First-principles data

compound, symmetry, case, functional, remark, calculated lowest direct band-gap energy E_dir [eV], observed
Na5CuO2Te, P4/mmm, -, DFT-HSE06, -, 2.842, -
Fe3AlInSi3, P-1, +2% biaxial strain in the (001) plane, GW (G0W0 from HSE06), "doubtful: the run may have ended in a false, metastable or unconverged electronic or spin state", 1.059, -
orthorhombic lanthanum indate, Pnma, -, DFT-HSE06, -, 4.304, -
KNaSrCaI6, R3, under uniaxial strain of +2% in the [11-20] direction, HSEsol, -, 4.852, -
hemusite (Cu6SnMoS8), -, -, AK13, -, 1.060, -
Mg3Pb3Se2Te4, P3m1, -, DFT (LDA), -, 0.872, -
beta-indium monoselenide, -, under 2 GPa pressure, HSE06+D3, -, 1.276, InSe (P63/mmc) at ambient pressure: band gap 1.28 eV
cadmium aluminate, P21/m, -, DFT-HSE06, -, 4.237, -
beryllium oxide, P42/mnm, biaxially strained by +1% in the (001) plane, DFT (LDA), -, 7.072, "unstrained BeO (wurtzite, P63mc): band gap 10.6 eV"
NaF2H, R-3m, -, HSE06@PBE, -, 9.148, -
KAu2P, I-42d, biaxially strained by -1.5% in the (001) plane, B3LYP, -, 1.778, -
C16H11BrO, P21/c, at 1.5 GPa, rVV10, -, 1.712, -
Na4NiPtSe4, Cm, -, DFT-PBEsol, -, 0.746, -
platinum tetrafluoride, I41md, "uniaxially strained by +1.5% along [110], zero transverse strain", DFT-HSE06, -, 3.368, -
LiAl2IO6, R3, -, DFT-HSE06, -, 4.576, -
Na2InBiBr6, R3, -, DFT-HSE06, -, 2.685, -